DFT (r2SCAN) gives ThPaO4 in Fd-3m, No. 227 a maximum atomic magnetic moment μ_max of 0.74 μ_B, a μ0M of 0.14 T and a magnetic energy difference ΔE = E_other − EFM (lowest-energy other order) of 8 meV per magnetic atom. DFT (r2SCAN) gives Bi4Nb10TcTeO36 in P1, No. 1 a maximum atomic magnetic moment μ_max of 1.51 μ_B, a μ0M of 0.00 T and a magnetic energy difference ΔE = E_other − EFM (lowest-energy other order) of -1 meV per magnetic atom. DFT (r2SCAN) predicts that LiMnPO4 in Cmcm, No. 63 has a maximum atomic magnetic moment μ_max of 4.20 μ_B, a μ0M of 0.00 T and a magnetic energy difference ΔE = E_other − EFM (lowest-energy other order) of -23 meV per magnetic atom. In the lab, LiMnPO4 (olivine, Pnma) shows an ordered moment of 4.29 μB (for Mn). hybrid DFT (HSE06) predicts that Sr3CoNbO7 in Aea2, No. 41 has a maximum atomic magnetic moment μ_max of 2.93 μ_B, a μ0M of 0.00 T and a magnetic energy difference ΔE = E_other − EFM (lowest-energy other order) of -174 meV per magnetic atom. r²SCAN+rVV10 gives VS2 in R3, No. 146 (remark: the magnetic order is undecided) a maximum atomic magnetic moment μ_max of 1.00 μ_B, a μ0M of 0.05 T, a Fermi-level spin polarization magnitude of 77 % and a magnetic energy difference ΔE = E_other − EFM (lowest-energy other order) of -1 meV per magnetic atom. DFT (r2SCAN) predicts that FeSn4 in P4/mmm, No. 123 has a maximum atomic magnetic moment μ_max of 2.73 μ_B, a μ0M of 0.00 T, a Fermi-level spin polarization magnitude of 0.00 % and a magnetic energy difference ΔE = E_other − EFM (lowest-energy other order) of -121 meV per magnetic atom. r²SCAN+U predicts that CePO4 in P6222, No. 180 (remark: the magnetic order is undecided) has a maximum atomic magnetic moment μ_max of 0.96 μ_B, a μ0M of 0.04 T and a magnetic energy difference ΔE = E_other − EFM (lowest-energy other order) of 0.0 meV per magnetic atom. DFT (r2SCAN) predicts that Co3B in Pnma, No. 62 has a maximum atomic magnetic moment μ_max of 1.52 μ_B, a μ0M of 1.34 T and a Fermi-level spin polarization magnitude of 62 %. As measured, Co3B (Pnma) has an ordered moment of 1.116 μB (for Co, saturation magnetization) and a saturation moment per atom of 0.833 μB (Fe3C type). r²SCAN+U gives double perovskite La2NiIrO6 a maximum atomic magnetic moment μ_max of 1.66 μ_B, a μ0M of 0.09 T and a magnetic energy difference ΔE = E_other − EFM (lowest-energy other order) of -8 meV per magnetic atom. DFT (r2SCAN) predicts that NaIrO3 in R-3, No. 148 has a maximum atomic magnetic moment μ_max of 0.44 μ_B, a μ0M of 0.00 T and a magnetic energy difference ΔE = E_other − EFM (lowest-energy other order) of -16 meV per magnetic atom. hybrid DFT (HSE06) predicts that RbSr3Cu11GaO16 in Cm, No. 8 has a maximum atomic magnetic moment μ_max of 0.69 μ_B, a μ0M of 0.03 T and a magnetic energy difference ΔE = E_other − EFM (lowest-energy other order) of -102 meV per magnetic atom. r²SCANh predicts that Y8AgIn7O24 in P-1 has a maximum atomic magnetic moment μ_max of 0.63 μ_B, a μ0M of 0.00 T and a magnetic energy difference ΔE = E_other − EFM (lowest-energy other order) of -3 meV per magnetic atom. DFT (r2SCAN) gives Lu2C in P-3m1, No. 164 (remark: the magnetic order is undecided) a maximum atomic magnetic moment μ_max of 0.02 μ_B, a μ0M of 0.04 T and a Fermi-level spin polarization magnitude of 46 %. DFT (r2SCAN) gives Y4AlSi3 in I4/mcm, No. 140 (remark: the magnetic order is undecided) a maximum atomic magnetic moment μ_max of 0.04 μ_B, a μ0M of 0.04 T and a Fermi-level spin polarization magnitude of 16 %. DFT (r2SCAN) predicts that SrMnO4 in P21/c, No. 14 (remark: the magnetic order is undecided) has a maximum atomic magnetic moment μ_max of 0.77 μ_B, a μ0M of 0.14 T and a magnetic energy difference ΔE = E_other − EFM (lowest-energy other order) of 2 meV per magnetic atom. r²SCAN+rVV10 predicts that Rb2GdScO4 in Pbcn, No. 60 has a maximum atomic magnetic moment μ_max of 6.85 μ_B, a μ0M of 0.00 T and a magnetic energy difference ΔE = E_other − EFM (lowest-energy other order) of -2 meV per magnetic atom.